Simulation summary

hexagonal NaMg14Nb intermetallic [P-6m2] (+1.5% biaxial strain in the (11-20) plane) was studied in PBEsol, where its lattice constant c equals 10.31 Å, its density ρ equals 2.106 g/cm3, its average nearest-neighbour interatomic distance equals 3.072 Å, its d_min(Nb–first shell) equals 3.016 Å, its d_max from Nb to its first coordination shell equals 3.199 Å and its out-of-plane strain normal to (11-20) equals -1.264 %. tetragonal sodium nickel rhodium fluoride NaNiRhF6 [P42nm] was studied in PBE+U, where its mean atomic volume equals 12.6 A^3/atom. hexagonal lutetium aluminum carbide LuAl3C3 [P63/mmc] was studied in MACE-MPA-0 (machine-learned potential), where its mean atomic volume equals 12.1 A^3/atom. Within LAK, hexagonal scandium gallium oxide ScGaO3 [P63/mmc] (+2.4% biaxial strain in the (11-20) plane) is found to have a calculated band gap of 3.60 eV. Within PBEsol, orthorhombic Co2NiCu intermetallic [Imm2] (+1.2% shear strain between [100] and [010]) is found to have a calculated band gap of 0.00 eV. tetragonal Cd4SnS3Te2 [I4mm] (at 1 GPa) was studied in PBE, where its mean atomic volume equals 24.7 A^3/atom. Within SevenNet-0 (machine-learned potential), cubic barium hafnium tin oxide Ba4HfSn3O12 [Im-3m] is found to have a bulk modulus B of 143 GPa. Within PBEsol, trigonal hafnium titanium nitride Hf2TiN3 [P-3m1] is found to have a density of states N(E) averaged over approximately EF ± 0.2 eV of 0.335 states/eV per atom. Measurements on Ti (P63/mmc) find a shear modulus of 45 GPa (polycrystal, 298 K, commercial purity, grade 1, typical, torsion) and a Poisson's ratio of 0.318 (polycrystal, 293 K, resonant ultrasound spectroscopy). Measurements on Ti (hcp, P63/mmc) find a Young's modulus of 116 GPa (293 K). Within EAM (force field), fcc Ti is found to have a VRH shear modulus G of 34.03 GPa, a Hill-averaged Young's modulus of 91.55 GPa, a c11 of 119.9 GPa, a c12 of 87.83 GPa, a c44 of 56.00 GPa and a Poisson's ratio from the Hill-averaged bulk and shear moduli of 0.345. cubic nickel silicide NiSi2 [Fm-3m] (-3% uniaxial strain along [001], other dimensions held) was studied in PET-OMAD-S (machine-learned potential) (remark: without LO-TO splitting), where its top zone-centre optical mode equals 360 cm^-1. Within PBEsol, orthorhombic Ti2N2O [Cmc21] is found to have a static relative permittivity of 11.7. monoclinic hafnium zirconium tin oxide HfZrSn2O8 [Pm] was studied in PET-OMat-S (machine-learned potential), where its VRH shear modulus G equals 22.02 GPa, its Hill-averaged Young's modulus equals 54.50 GPa, its Poisson's ratio from the Hill-averaged bulk and shear moduli equals 0.237, its longitudinal sound speed in the polycrystalline material equals 3.725 km/s, its vt (polycrystal) equals 2.186 km/s and its Debye characteristic temperature from elastic data equals 270.1 K. Within r2SCAN, tetragonal strontium lanthanum iron oxide SrLa2Fe2O7 [I4mm] is found to have a net magnetization of 0.00 μB per atom. orthorhombic ordered Mg0.5Zn0.5O [Pmn21] (-0.8% uniaxial strain along [001]) was studied in PBE, where its d_max from O to its first coordination shell equals 2.010 Å and its mean transverse strain ε_trans equals 0.246 %. monoclinic HfSiC2 [Cm] (-3% biaxial strain in the (001) plane) was studied in LDA, where its a-axis length equals 26.05 Å, its unit-cell edge length b equals 3.105 Å, its lattice constant c equals 5.630 Å, its density ρ equals 8.555 g/cm3, its average nearest-neighbour interatomic distance equals 1.941 Å and its d_min(Hf–first shell) equals 2.060 Å. Sn3MoSe8 [Pmm2] was studied in HSE06, where its calculated band gap equals 0.00 eV. Within vdW-DF-C09, InGa3Sb4 [R3m] (at 2 GPa) is found to have a mean atomic volume of 29.6 A^3/atom. monoclinic HfSi4C5 [Cm] was studied in GFN1-xTB (tight binding), where its Debye characteristic temperature from elastic data equals 614.6 K. tetragonal cadmium scandium sulfide CdSc2S4 [I-4] was studied in WC, where its electron effective mass m* equals 1.38 mₑ. Within PBE, monoclinic In2NSb [Cm] is found to have a mean atomic volume of 25.0 A^3/atom. Within EAM (force field), AgCoAl2 [R3m] is found to have a bulk modulus B of 114 GPa. Within PBEsol, Li2BiSbO6 [R3] (-1.6% biaxial strain in the (0001) plane) is found to have an out-of-plane strain normal to (0001) of 0.632 %. Experiment gives MoSSe (P3m1) a band gap of 1.96 eV (film, 1 layer, 13 K, scanning tunnelling spectroscopy). trigonal MoSSe [P-3m1] (+4.5% uniaxial strain along [0001], other dimensions held) was studied in GW (G₀W₀@LDA) (remark: doubtful), where its calculated band gap equals 0.50 eV. When ScN (Fm-3m) is measured, the highest zone-centre phonon is 340.7 cm⁻¹ (film, spectroscopic ellipsometry). ScN [Fm-3m] (on the lattice of TiN) was studied in SevenNet-l3i5 (machine-learned potential) (remark: without LO-TO splitting), where its top zone-centre optical mode equals 458 cm^-1.